Simulation summary

With PET-MAD-S 1.6 (machine-learned potential), we obtain for a 2D sheet of BeSiCTe a ΔH_f of 0.55 eV per atom. Calculations on Sr2TiRuO6 [P4/mmm] (+3.6% biaxial strain in the (100) plane) with GGA-PBEsol yield a density of states within about 0.2 eV of the Fermi energy of 0.316 states/eV per atom, a spin polarisation near the Fermi level of 6.21 % and a highest spin moment of any atom of 0.326 μB. Calculations on zinc-blende SiGe [F-43m] (-1% uniaxial strain along [111]) with PET-OMAD-S (machine-learned potential) yield an average volume per atom of 21.1 Å³ per atom. With GGA-PBEsol, we obtain for tetragonal CoNiSnSi [P4mm, No. 99] an average Fermi velocity of 3.470 10⁵ m/s. With GGA-PBE, we obtain for orthorhombic Fe2Pt3Ni3 [Pmm2, No. 25] (+0.8% (001) biaxial strain) a density of states within about 0.2 eV of the Fermi energy of 0.829 states/eV per atom, a spin polarisation near the Fermi level of -55.74 %, a highest spin moment of any atom of 3.051 μB, an energy difference ΔE with respect to the unstrained lattice of 1.511 meV/atom and a mean in-plane normal stress in the tension-positive convention of 2.102 GPa. Calculations on tetragonal ordered Cd0.5Zn0.5O [P-4m2, No. 115] with PET-MAD-S 1.6 (machine-learned potential) yield an average volume per atom of 13.8 Å³ per atom. Calculations on monoclinic InLi7O4 [C2/m, No. 12] with SevenNet-0 (machine-learned potential) yield a ΔH_f of -1.43 eV per atom. With GGA-PBEsol, we obtain for tetragonal BaMn2P2 [I4/mmm, No. 139] an orientation-averaged ρλ product of 19.65 10⁻¹⁶ Ω m², a basal-plane resistivity scaling figure of merit (ρ_0λ) of 15.53 10⁻¹⁶ Ω m² and a (ρλ)_c of 41.80 10⁻¹⁶ Ω m². With GGA-PBE, we obtain for rhombohedral LiHNb2O6 [R3, No. 146] an average volume per atom of 10.0 Å³ per atom. Calculations on a 2D sheet of ordered InTe0.5Se0.5 with GGA-PBEsol yield a length of lattice vector a of 4.144 Å, an average nearest-neighbor distance of 2.732 Å, a vertical height h between the lowest and highest atoms of 5.435 Å, a d_min(Te–first shell) of 2.805 Å and a distance from tellurium to the furthest atom in its first coordination sphere of 2.805 Å. Calculations on Al2InGaO6 [R3] (at 4 GPa) with BLYP+D3 yield an electron band mass of 0.29 mₑ. With GGA-PBE, we obtain for cubic Ba2AlNbO6 [Fm-3m, No. 225] (remark: doubtful) an electron band mass of 1.01 mₑ. Calculations on tetragonal Mn2As [P4/nmm, No. 129] (treated as non-magnetic) with PBE+rVV10L yield a density of states within about 0.2 eV of the Fermi energy of 1.138 states/eV per atom. Calculations on orthorhombic Hf2ZrTiO8 [C222, No. 21] (+1.2% (001) biaxial strain) with GGA-PBEsol yield an average volume per atom of 13.5 Å³ per atom. Calculations on monoclinic In3Ag5O4 [C2/m, No. 12] (external pressure of 2 GPa) with GGA-PBE yield a density of states within about 0.4 eV of the Fermi energy of 0.225 states/eV per atom. Calculations on tetragonal Ba2SrHf3O9 [P4/mmm, No. 123] with MACE-MPA-0 (machine-learned potential) yield an average volume per atom of 14.6 Å³ per atom. Calculations on scheelite SrWO4 [I41/a] (+3.6% uniaxial strain along [001], other dimensions held) with optB88-vdW yield an electron band mass of 2.76 mₑ. Calculations on ilmenite-type NaNbO3 [R-3, No. 148] (-1% uniaxial deformation along [11-20]) with GGA-PBE yield a mean strain normal to the load axis of 0.320 %. With GGA-PBEsol, we obtain for MgSiO3 [C2/m] (+0.75% uniaxial strain along [010]) an average volume per atom of 10.1 Å³ per atom. As measured, unstrained MgSiO3 (Pbca) has a volume of 10.41 Å³/atom (diffraction). Calculations on orthorhombic BaTiO2S [Pmm2, No. 25] (-2.4% (010) biaxial strain) with GGA-PBEsol yield a lowest Γ-point phonon frequency excluding acoustic modes (imaginary reported as negative) of -68.60 1/cm. Calculations on rhombohedral ordered Ga0.5Al0.5Sb [R3m, No. 160] ([1-100]–[11-20] shear strain: +3.38%) with DFT-LDA (remark: doubtful: the gap is so narrow that the bands may be crossed or inverted) yield a calculated min. direct gap of 0.100 eV. With GW (G0W0@PBE), we obtain for KCdCl3 [Pm-3m] a calculated min. direct gap of 4.498 eV. With GGA-PBE, we obtain for trigonal WMoPt3Al7 [P312, No. 149] (-4.5% (11-20) biaxial strain) an average volume per atom of 14.7 Å³ per atom. With GGA-PBEsol, we obtain for cubic CoAl3 [Pm-3m, No. 221] a density of states within about 0.2 eV of the Fermi energy of 0.368 states/eV per atom.